Calculated properties

B2 AlNi(110) slab (space group Pm-3m), 18.2 Å thick layer / PBEsol / electron work function 4.83 eV; vs expt.: work function = 4.81 eV (CsCl structure (B2), (110) face, photoemission low-energy cutoff)
CuAsN₂(110) slab (space group I-42d), 8.0 Å thick layer / SCAN / electron work function 5.27 eV
TiSi(100) slab (space group Cmmm), 10.9 Å thick layer / WC / electron work function 3.65 eV
CuSc (space group Cmcm), (010) surface, 14.8 Å film / PBEsol / electron work function 3.52 eV